Simulation summary

At the TM level, tetragonal Cu₅ZnSe (space group No. 123) shows a volume of 13 Å³/atom.
At the HSE level, rock salt GaN (-2% biaxial strain parallel to (111)) shows a volume of 9 Å³/atom. Experimentally, unstrained GaN (P63mc) has a volume of 11.52 Å³/atom (diffraction).
According to GGA-PBEsol, Na2SrI4 (space group C2/m) (remark: doubtful) has a mean electron effective mass of 0.60 m_e.
At the HSE06+D3(BJ) level, HfTeSe2S2 (space group P-1) shows a volume of 24 Å³/atom.
At the SevenNet-l3i5 (machine-learned potential) level, trigonal SrGeSeO₆ (space group No. 149) shows a bulk modulus of 103 GPa.
According to HSE, trigonal ordered Si₀.₅Ge₀.₅ (space group No. 156) (under 3 GPa) has a calculated smallest direct gap of 1.450 eV.
According to OFR2, trigonal Pt₃Ag₂Cu (space group No. 164) (+2% axial strain along [112̄0] at fixed cross-section) has a density of states within about 0.2 eV of the Fermi level of 0.441 states/eV per atom.
According to r2SCAN+rVV10, trigonal ordered SnSSe₀.₅Te₀.₅ (space group No. 156) has a density of states within about 0.2 eV of the Fermi level of 0.190 states/eV per atom.